When the (110) face of cubic cadmium(II) sulfide (F-43m, #216) (12.5 Å slab) is calculated with PET-OMAD-S (machine-learned potential), the surface energy γ is 0.42 J/m².
We ran DFT-r2SCAN on In<sub>3</sub>AlP<sub>2</sub>As<sub>2</sub> (Fmm2, #42) (remark: doubtful: it includes the strain energy of another functional's geometry) and found that its enthalpy of mixing ΔH<sub>mix</sub> from the P-4m2 end members In<sub>2</sub>PAs and Al<sub>2</sub>PAs is 3.221 meV/atom.
We ran PBE+D3 on Li2CdGeO4 (C2221) and found that its volume is 12.8 Å³ per atom. In experiments on Li2CdGeO4 (Pmn21), the volume is 11.65 Å³/atom (diffraction).
We ran AM05 on the Si<sub>Ga</sub> defect in α-gallia (R-3c, #167) (1 in every 16 substituted) (remark: doubtful: it includes the strain energy of another functional's geometry) and found that its substitution energy is -0.33 eV.
We ran PBE+rVV10L on WNa<sub>7</sub> (Pm-3, #200) (remark: doubtful: it includes the strain energy of another functional's geometry) and found that its heat of formation is 0.86 eV atom⁻¹.
When AlTa<sub>3</sub>Si<sub>2</sub>C<sub>5</sub> (Cm, #8) is calculated with DFT-PBEsol, the calculated E<sub>gap</sub> is 0.00 eV.
We ran DFT-r2SCAN on the Ge<sub>Sn</sub> defect in Sn<sub>4</sub>Cu<sub>3</sub>O<sub>12</sub> (Im-3, #204) (25% Ge doping) and found that its unit-cell parameter a is 7.489 angstrom, its average distance from the dopant site to its 6 nearest neighbors is 1.922 angstrom and its relative change in mean atomic volume is -4.355 %.
When the neutral V<sub>P</sub> defect in CuPt-ordered Ga<sub>2</sub>PAs (R3m, #160) (vs. pure elements, 28 atoms/cell) is calculated with SCAN (remark: doubtful: it includes the strain energy of another functional's geometry), the E<sub>f</sub> is 3.81 eV.
We ran HSE06@PBE on the (110) face of c-boron monoarsenide (20.4 Å slab) and found that its electron affinity is 4.35 eV.
We ran DFT-HSE06 on ZnMgY<sub>4</sub>S<sub>8</sub> (F-43m, #216) (remark: doubtful: it includes the strain energy of another functional's geometry) and found that its enthalpy of mixing ΔH<sub>mix</sub> from the Fd-3m end members Y<sub>2</sub>ZnS<sub>4</sub> and Y<sub>2</sub>MgS<sub>4</sub> is 0.217 meV/atom.
When a nanosheet of orthorhombic germanium monoselenide (4-layer-thick film) is calculated with DFT (LDA), the electron affinity is 4.00 eV. As measured, GeSe (Pnma) has an electron affinity of 4.27 eV (ionisation energy less the band gap).
When a neutral Ru-on-Pt antisite in Ru2Pt (Immm) (27-atom cell) is calculated with DFT-PBEsol, the average outward displacement of the defect's nearest neighbors is -0.036 angstrom and the largest displacement magnitude among host-lattice atoms is 0.043 angstrom.